Simulation summary

According to vdW-DF2, Zn<sub>5</sub>S<sub>3</sub>Se<sub>2</sub> (Cm, monoclinic) has a volume of 23.1 Å³ per atom.
At the r²SCAN+D3(BJ) level, beta-beryllium monoxide ([100] axis strained by +4.5%, remaining dimensions unchanged) shows a static permittivity of 7.2. When unstrained BeO (P63mc) is measured, the static permittivity is 7.35 (293 K, dielectric measurement at 2 MHz).
At the PET-OMAD-S (machine-learned potential) level, HfTi<sub>3</sub>Rh<sub>4</sub>As<sub>4</sub> (hafnium titanium rhodium arsenide) (P-43m, cubic) shows a shear modulus (Hill average) of 56.71 GPa, a Young's modulus (Hill average) of 151.9 GPa, a highest zone-centre vibration of the computed cell of 275.5 cm⁻¹, an energy of mixing from TiRhAs and HfRhAs in the F-43m structure of 5.455 meV/atom, a Poisson's ratio (Hill average) of 0.339 and a longitudinal speed of sound in a polycrystal of 5.252 km/s.
According to LDA, GaB<sub>2</sub>P<sub>3</sub> (P3m1, trigonal) has an energy of formation of -0.22 eV per atom.
At the PET-OMat-S (machine-learned potential) level, AlB<sub>4</sub>N<sub>4</sub>P (R3m, rhombohedral) (shear strain of +1.2% between the [11-20] and [1-100] directions) shows an energy relative to the unstrained cell of 0.487 meV/atom and a shear stress of 1.732 GPa.
At the HSE06 level, IrRh2Zn (Cmmm) shows a volume of 13.6 Å³ per atom.
At the LDA level, In<sub>8</sub>PAs<sub>3</sub>Sb<sub>4</sub> (R3m, rhombohedral) (remark: doubtful: it includes the strain energy of another functional's geometry) shows an energy of formation of -0.11 eV per atom.
According to HSE06, In<sub>3</sub>AuSb<sub>4</sub> (indium gold antimonide) (I-42m, tetragonal) has a volume of 33.6 Å³ per atom.